According to vdW-DF-cx, LaAlGe (I4$_1$md, tetragonal) has a formation energy of -0.74 eV per atom.
At the DFT-PBEsol level, Pb2RuTaO6 (P4/mmm) (-1% uniaxial strain along [001]) shows a magnetic moment of 0.09 μB per atom.
According to DFT-PBEsol, alpha-NaAlO2 (R-3m) has a computed min. direct gap of 4.928 eV.
When SnO2 (P42/mnm) is measured, the volume is 11.92 Å³/atom (diffraction). According to LAK, tetragonal rutile SnO$_2$ has a mean atomic volume of 12.3 Å3/atom.